Simulation summary

formula  symmetry  case  expt.  theory  remark  result
Sr3TiAl2O9  P-3m1  -  -  r2SCAN meta-GGA  -  lattice constant a 5.423 Å; lattice constant c 6.651 Å; density 4.987 g/cm³; mean distance to the nearest neighbour 2.065 Å
Sr2YTaO6  P21/c  -  -  r2SCAN meta-GGA  -  lattice constant a 5.816 Å; lattice constant b 5.889 Å; lattice constant c 10.08 Å; density 6.354 g/cm³; mean distance to the nearest neighbour 2.128 Å; β of the conventional cell 125.0 °
TaV2Si6  C222  -  -  r2SCAN meta-GGA  -  lattice constant a 4.655 Å; lattice constant b 7.987 Å; lattice constant c 6.402 Å; density 6.297 g/cm³; mean distance to the nearest neighbour 2.488 Å; shortest distance from Ta to its first shell of neighbours 2.585 Å
Tl2NiV3O8  R-3m  -  -  PBE+U  -  lattice constant a 6.344 Å; lattice constant c 15.52 Å
PtPd3Ni4  Cm  spins ferromagnetic  -  DFT (PBEsol)  -  lattice constant a 11.15 Å; lattice constant b 2.666 Å; lattice constant c 8.698 Å; density 12.21 g/cm³; mean distance to the nearest neighbour 2.521 Å; β of the conventional cell 128.0 °
anticotunnite Li2O  -  -  Li2O (CaF2 type, Fm-3m): density 2.013 g/cm³  r2SCAN meta-GGA  -  lattice constant a 5.044 Å; lattice constant b 3.096 Å; lattice constant c 5.821 Å; density 2.183 g/cm³; mean distance to the nearest neighbour 1.943 Å
α-KrF2  I4/mmm  at 4 GPa  KrF2 (I4/mmm) at ambient pressure: a = 4.179, c = 6.489 Å (single crystal, 148 K, single-crystal X-ray diffraction); KrF2 (solid) at ambient pressure: density 3.22 g/cm³  HSE06+D3  -  lattice constant a 3.887 Å; lattice constant c 6.375 Å; density 4.200 g/cm³; mean distance to the nearest neighbour 1.871 Å; shortest distance from F to its first shell of neighbours 1.871 Å; longest distance from F to its first shell of neighbours 1.871 Å
YVOSe2  C2/m  spins ferromagnetic  -  DFT (PBEsol)  -  lattice constant a 11.44 Å; lattice constant b 3.655 Å; lattice constant c 8.252 Å; density 6.048 g/cm³; mean distance to the nearest neighbour 2.304 Å; β of the conventional cell 93.02 °
Ta11Cr  Cmmm  +0.8% biaxial strain in the (001) plane  -  r2SCAN meta-GGA  -  lattice constant a 4.671 Å; lattice constant b 13.98 Å; lattice constant c 6.496 Å; density 15.98 g/cm³; mean distance to the nearest neighbour 2.794 Å; shortest distance from Cr to its first shell of neighbours 2.747 Å
ordered Ba0.25Sr0.75ZrO3  Amm2  -  -  r2SCAN meta-GGA  -  lattice constant a 8.270 Å; lattice constant b 8.240 Å; lattice constant c 8.328 Å; density 5.601 g/cm³; mean distance to the nearest neighbour 2.209 Å
MnRhCoSi  F-43m  -  -  DFT (PBEsol)  -  lattice constant a 5.761 Å; density 8.508 g/cm³; mean distance to the nearest neighbour 2.494 Å; shortest distance from Si to its first shell of neighbours 2.494 Å; longest distance from Si to its first shell of neighbours 2.494 Å
Ge5SnS5Se  P3m1  at 3 GPa  -  DFT (PBEsol)  -  lattice constant a 3.776 Å; lattice constant c 18.77 Å; density 5.167 g/cm³; mean distance to the nearest neighbour 2.624 Å; shortest distance from S to its first shell of neighbours 2.585 Å; longest distance from S to its first shell of neighbours 2.750 Å
PdAg3Au3In5  P3m1  -  -  r2SCAN meta-GGA  doubtful: the k-mesh, or the interpolation on it, may be too coarse  lattice constant a 5.602 Å; lattice constant c 9.578 Å
NbWMoSe6  Cm  -  -  r2SCAN+rVV10  -  lattice constant a 12.97 Å; lattice constant b 3.367 Å; lattice constant c 10.10 Å; density 7.438 g/cm³; mean distance to the nearest neighbour 2.537 Å; β of the conventional cell 121.0 °
ordered Sn0.25Ge0.5Si0.25C  I-4  -  -  HSE06 hybrid DFT  -  lattice constant a 4.622 Å; lattice constant c 9.222 Å; density 5.733 g/cm³; mean distance to the nearest neighbour 1.954 Å
Hg5ZnS4TeSe  Pm  at 2 GPa  -  r2SCAN meta-GGA  -  lattice constant a 5.951 Å; lattice constant b 4.159 Å; lattice constant c 12.63 Å; density 7.453 g/cm³; mean distance to the nearest neighbour 2.505 Å; shortest distance from Se to its first shell of neighbours 2.413 Å
ordered Hf2In0.5Ga0.5  Cmmm  -1.2% uniaxial strain along [010]  -  r2SCAN meta-GGA  -  lattice constant a 4.844 Å; lattice constant b 10.58 Å; lattice constant c 4.846 Å; density 12.01 g/cm³; mean distance to the nearest neighbour 2.971 Å; shortest distance from In to its first shell of neighbours 2.971 Å
Ga7P2As4Sb  R3m  -  -  r2SCAN meta-GGA  -  lattice constant a 4.011 Å; lattice constant c 68.84 Å; density 5.045 g/cm³; mean distance to the nearest neighbour 2.431 Å
C6H6F8O6  C2/c  at 4 GPa  C6H6F8O6 (C2/c): a = 21.793, b = 5.254, c = 10.807 Å (single crystal, 293 K, single-crystal diffraction, on the paper's own axes)  rVV10  -  lattice constant a 19.14 Å; lattice constant b 4.892 Å; lattice constant c 10.06 Å; density 2.383 g/cm³; mean distance to the nearest neighbour 1.237 Å; shortest distance from C to its first shell of neighbours 1.249 Å
Ir6LiAl5  Cmmm  +0.5% uniaxial strain along [001]  -  r2SCAN meta-GGA  -  lattice constant a 4.198 Å; lattice constant b 12.59 Å; lattice constant c 5.997 Å; density 13.57 g/cm³; mean distance to the nearest neighbour 2.561 Å; shortest distance from Li to its first shell of neighbours 2.585 Å
K2LaRuO6  Fm-3m  -  -  r2SCAN meta-GGA  -  lattice constant a 8.489 Å; density 4.498 g/cm³; mean distance to the nearest neighbour 2.153 Å
MgGa2SSe3  P1  -1% uniaxial strain along [001]  -  HSE06 hybrid DFT  -  lattice constant a 5.702 Å; lattice constant b 5.750 Å; lattice constant c 6.598 Å; density 4.147 g/cm³; mean distance to the nearest neighbour 2.368 Å; longest distance from Ga to its first shell of neighbours 2.419 Å
ordered K0.5Rb0.5UO3  Fm-3m  +1% uniaxial strain along [111]  -  DFT (PBEsol)  -  lattice constant a 8.603 Å; density 7.267 g/cm³; mean distance to the nearest neighbour 2.326 Å; shortest distance from Rb to its first shell of neighbours 3.028 Å; longest distance from Rb to its first shell of neighbours 3.055 Å; mean transverse strain -0.336 %
Sn3Se4  C2/m  -  -  r2SCAN meta-GGA  -  lattice constant a 15.50 Å; lattice constant b 4.029 Å; lattice constant c 6.997 Å; density 5.688 g/cm³; mean distance to the nearest neighbour 2.816 Å; β of the conventional cell 116.1 °